| crystal | symmetry | functional | result | experiment |
|---|---|---|---|---|
| nevskite (BiSe) | - | r2SCAN+rVV10 | net magnetization 0.00 μ_B/atom | - |
| Sm3Mg2N5S2 | P4/nmm | r2SCAN+rVV10 | atomic volume 16.9 Å³ per atom | - |
| BaCa2Br6 | P21/c | DFT-HSE06 | calculated bandgap energy 5.50 eV | - |
| MgTe2O5 | P42/nbc | HSEsol | formation energy per atom -1.54 eV atom⁻¹ | - |
| K5Cu4O9 | Immm | DFT-r2SCAN | calculated bandgap energy 1.18 eV | - |
| Ba3HfSnS7 | P63 | r2SCANh | net magnetization 0.00 μ_B/atom | - |
| CsAuCl4 | I4/mcm | DFT-PBE | net magnetization 0.00 μ_B/atom | - |
| CaBiO2Cl | P21/m | r2SCAN+U | mass density 5.30 g/cm³; energy relative to competing phases 18 meV atom⁻¹ | - |
| Fe5Al3O12 | P1 | DFT-PBE | formation energy per atom -1.84 eV atom⁻¹ | - |
| CuSiO3 | Pmma | DFT-r2SCAN | maximum spin polarization of the current over all directions 0.0 %; largest altermagnetic band splitting 0.00 eV; avg. altermagnetic splitting ΔE_avg 0.000 eV; energy gain of the most stable altermagnetic configuration over the lowest non-altermagnetic one -0.6 meV per magnetic atom | - |
| CsAlTe2 | I-4m2 | DFT-PBE | mass density 4.57 g/cm³; energy relative to competing phases 101 meV atom⁻¹; cohesive energy E_c 3.00 eV atom⁻¹ | - |
| CsKSe | P63/mmc | DFT-HSE06 | calculated lowest direct bandgap 3.12 eV | - |
| Li4SiS4 | C2/c | DFT-r2SCAN | net magnetization 0.00 μ_B/atom | - |
| V2Cr2AlC3 MAX phase | - | DFT-r2SCAN | mass density 5.44 g/cm³; cohesive energy E_c 5.71 eV atom⁻¹; N(E_F) 0.46 per eV per atom | - |
| La2O(CN2)2 | C2/c | DFT-HSE06 | calculated lowest direct bandgap 4.12 eV | - |
| CsMnF4 | P4/mbm | r2SCAN+U | calculated lowest direct bandgap 1.48 eV | - |
| NiMnSbO6 | Cmmm | DFT-r2SCAN | maximum atomic magnetic moment μ_max 2.57 μB; net magnetization 0.51 T; absolute value of the spin polarization at E_F 100 %; lowest energy among non-FM spin configurations, referenced to FM 8 meV per magnetic atom | - |
| Ba(PF6)2 | P-421m | r2SCAN+rVV10 | mass density 3.34 g/cm³; energy relative to competing phases 23 meV atom⁻¹; cohesive energy E_c 4.51 eV atom⁻¹ | - |
| MgCoFeO4 | Imma | DFT-HSE06 | maximum atomic magnetic moment μ_max 3.98 μB; net magnetization 0.16 T; lowest energy among non-FM spin configurations, referenced to FM -306 meV per magnetic atom | - |
| ErB3O6 | P21 | DFT-PBE | formation energy per atom -2.69 eV atom⁻¹ | - |
| Sr2CuTaO6 | I4/m | DFT-HSE06 | calculated bandgap energy 2.51 eV | - |
| AgNbCl6 | R-3 | DFT-HSE06 | calculated bandgap energy 2.47 eV | - |
| WSb2O6 | P21/c | r2SCANh | atomic volume 13.9 Å³ per atom | WSb2O6 (P-1): volume = 14.04 Å³/atom (295 K, diffraction) |
| Hg3TcO6 | P-1 | r2SCAN+rVV10 | mass density 7.61 g/cm³; cohesive energy E_c 3.50 eV atom⁻¹ | - |
| 2H-MoTe2 | P63/mmc | DFT-r2SCAN | formation energy per atom -0.30 eV atom⁻¹ | MoTe2 (P21/m): formation enthalpy = -84 kJ/mol (powder, 298.15 K, quoted from O'Hare and Hope) |
| B2 RhBe | - | DFT-PBE | mass density 8.65 g/cm³; energy relative to competing phases -220 meV atom⁻¹; cohesive energy E_c 5.33 eV atom⁻¹; N(E_F) 0.70 per eV per atom | density = 9.036 g/cm³ (X-ray density) |
| KNa2MnF6 | P-1 | r2SCAN+U | calculated lowest direct bandgap 1.76 eV | - |
| verbeekite (PdSe2) | - | r2SCAN+rVV10 | atomic volume 20.4 Å³ per atom | PdSe2 (Pbca): volume = 21.20 Å³/atom (diffraction) |
| NaAg4F5 | R-3m | DFT-HSE06 | calculated lowest direct bandgap 2.39 eV | - |
| AuAtO2 | C2/m | r2SCAN+D4 | mass density 9.91 g/cm³; energy relative to competing phases 250 meV atom⁻¹ | - |
| Ca2CoO2Br2 | I4/mmm | r2SCAN+rVV10 | maximum atomic magnetic moment μ_max 2.35 μB; net magnetization 0.00 T; lowest energy among non-FM spin configurations, referenced to FM -88.5 meV per magnetic atom | - |
| Ba2Ge2VO7Cl | P4bm | r2SCAN+U | rigidity modulus 43.5 GPa; Young's modulus 112 GPa | - |